First-principles data

Q: What does rev-vdW-DF2 give for CuN3 (I41/amd) (at 8 GPa)?
A: The average volume per atom is 9.9 A^3/atom.

Task: estimate the PBEsol result for AlK$_{3}$P$_{2}$ (No. 15) (remark: doubtful).
Answer: average electronic part of the relative permittivity 4.415 and directionally averaged long-wavelength refractive index 2.101

Q: What does r2SCAN give for brannerite Ti$_{2}$UO$_{6}$?
A: The magnetic moment is 0.22 μ_B/atom.

Q: What does r2SCAN+rVV10 give for Ir2Ni (P-3m1)?
A: The average DOS within approximately ±0.2 eV of the Fermi level is 1.157 states/eV per atom and the mean Fermi velocity ⟨v$_{F}$⟩ is 4.341 10⁵ m/s.

Q: What does r2SCAN give for Pt$_{7}$Ti (No. 139) (biaxial ε$_{∥}$ = -0.5%, (001) plane)?
A: The a-axis length is 3.914 Å, the cell length c is 15.84 Å, the density is 19.35 g/cc, the average nearest-neighbor distance is 2.740 Å, the minimum distance from Ti to its nearest neighbors is 2.730 Å and the longest Ti bond length in the first coordination shell is 2.767 Å.

Task: estimate the MACE-MPA-0 (machine-learned potential) result for IrPd3Ni (Cm).
Answer: formation energy per atom 0.11 eV/atom

Task: estimate the AK13 result for ordered PbZnSe$_{0.5}$Te$_{1.5}$ (No. 115).
Answer: hole conductivity effective mass (directional harmonic mean) 0.705 mₑ and median photon energy hν for optical transitions 4.204 eV

Q: What does PBEsol+D3(BJ) give for ordered AgGaSe$_{1.75}$Te$_{0.25}$ (No. 156)?
A: The average DOS within approximately ±0.4 eV of the Fermi level is 0.462 states/eV per atom.

Task: estimate the PET-OMat-S (machine-learned potential) result for ordered InAs$_{0.5}$SbP$_{2.5}$ (No. 119) (remark: doubtful: it relaxed to a cell whose proportions differ from the given one's by over 8%).
Answer: elastic stiffness coefficient c$_{11}$ 56.74 GPa, elastic stiffness coefficient c$_{12}$ 92.92 GPa, elastic stiffness coefficient c$_{13}$ 32.10 GPa, elastic stiffness coefficient c$_{33}$ 29.26 GPa and elastic stiffness coefficient c$_{44}$ -41.49 GPa

Q: What does rev-vdW-DF2 give for NbTi$_{2}$S$_{3}$Te$_{3}$ (No. 156)?
A: The calculated band gap is 0.00 eV.

Q: What does r2SCAN give for Au (No. 139)?
A: The average volume per atom is 17.8 A^3/atom.
Experimentally, Au (Fm-3m) has a volume of 16.96 Å³/atom (diffraction).

Task: estimate the B3PW91 result for CCl$_{3}$F$_{3}$Si (No. 12).
Answer: calculated band gap 8.17 eV

Task: estimate the rSCAN result for Pd$_{2}$YP$_{2}$ (No. 129).
Answer: average DOS within approximately ±0.2 eV of the Fermi level 0.262 states/eV per atom

Task: estimate the SevenNet-0 (machine-learned potential) result for ordered Zr$_{0.5}$Ti$_{0.5}$O$_{2}$ (No. 47).
Answer: formation energy per atom -3.14 eV/atom
Experimentally, ZrTiO4 (Pbcn) has a formation enthalpy of -2024.1 kJ/mol (298 K).

Q: What does r2SCAN give for ordered Sr$_{0.5}$Ca$_{0.5}$Bi$_{3}$ (No. 65) (ordered, space group Cmmm) (remark: doubtful: it includes the strain energy of another functional's geometry)?
A: The formation energy per atom is -0.43 eV/atom.

Q: What does HSE06 give for TiLa$_{2}$N$_{2}$S$_{2}$ (No. 139)?
A: The calculated direct band gap is 1.288 eV.